Computed values

At the rSCAN level, HfZrNbN3 in I4mm (+2% biaxial strain in the (110) plane) (remark: doubtful: the average over energy may be far from the value at the Fermi level itself, and can even change the other way) shows a density of states within about 0.2 eV of the Fermi energy of 0.324 states/eV per atom.

At the AM05 level, Pb3Si5 in Amm2 (+2.4% shear deformation between [001] and [010]) shows a density of states within about 0.2 eV of the Fermi energy of 0.286 states/eV per atom, a strain-induced change in total energy of 0.961 meV/atom and a τ of 0.487 GPa.

According to DFT (PBE), Ba2ZrNbO6 in P4/mmm has a density of states within about 0.2 eV of the Fermi energy of 0.203 states/eV per atom.

At the PBE+D3(BJ) level, ReSSe in P-3m1 shows a density of states within about 0.2 eV of the Fermi energy of 0.631 states/eV per atom, a Hill-averaged shear modulus GH of 30.49 GPa, a Young's modulus (Voigt–Reuss–Hill average) of 77.22 GPa, a C11 of 125.5 GPa, a C12 of 4.47 GPa and a C13 of 40.92 GPa.

At the MS2 level, L10 AuPd in P4/mmm (remark: doubtful) shows a density of states within about 0.2 eV of the Fermi energy of 0.682 states/eV per atom and an average Fermi velocity of 5.119 10⁵ m/s.

At the DFT (PBEsol) level, ScAu2 in I4/mmm shows a density of states within about 0.2 eV of the Fermi energy of 0.354 states/eV per atom, an average Fermi velocity of 5.750 10⁵ m/s and a melting point of 1717 K. In the lab, it shows a melting point of 1865 K (polycrystal, high-temperature DTA).

According to r2SCAN+D3(BJ), Li2AuGa in F-43m has a density of states within about 0.2 eV of the Fermi energy of 0.278 states/eV per atom and an average Fermi velocity of 10.99 10⁵ m/s.

According to MS2, Mg5Pb in R32 (remark: doubtful) has a density of states within about 0.2 eV of the Fermi energy of 0.461 states/eV per atom.

According to WC, Cr3TaCN3 in P3m1 (-1.6% [0001] uniaxial strain) has a density of states within about 0.2 eV of the Fermi energy of 0.421 states/eV per atom.

At the DFT (PBE) level, NbW in Cmmm shows a density of states within about 0.2 eV of the Fermi energy of 0.645 states/eV per atom and a total energy with respect to the Cmme structure of -11.13 meV/atom.

According to DFT (PBEsol), TiNbMo2 in Imm2 has a density of states within about 0.2 eV of the Fermi energy of 0.843 states/eV per atom and an average Fermi velocity of 4.384 10⁵ m/s.

According to DFT (PBEsol), a freestanding sheet of CuSnO2 (remark: doubtful) has a density of states within about 0.2 eV of the Fermi energy of 0.238 states/eV per atom.

At the DFT (PBEsol) level, nickeline (NiAs) in P63/mmc shows a density of states within about 0.2 eV of the Fermi energy of 0.611 states/eV per atom.

According to vdW-DF, NbTiS4 in P-6m2 has a density of states within about 0.2 eV of the Fermi energy of 0.529 states/eV per atom.

According to DFT (PBE), SrCaCu2O4 in I4/mmm (+1% biaxial strain in the (001) plane) has a density of states within about 0.2 eV of the Fermi energy of 0.196 states/eV per atom and a strain-induced change in total energy of 2.351 meV/atom.

At the DFT-LDA level, Mg3Sn in Pm-3m shows a density of states within about 0.2 eV of the Fermi energy of 0.386 states/eV per atom, an average Fermi velocity of 9.777 10⁵ m/s, a Hill-averaged shear modulus GH of 29.61 GPa, a Young's modulus (Voigt–Reuss–Hill average) of 74.72 GPa, a C11 of 95.25 GPa and a C12 of 30.78 GPa.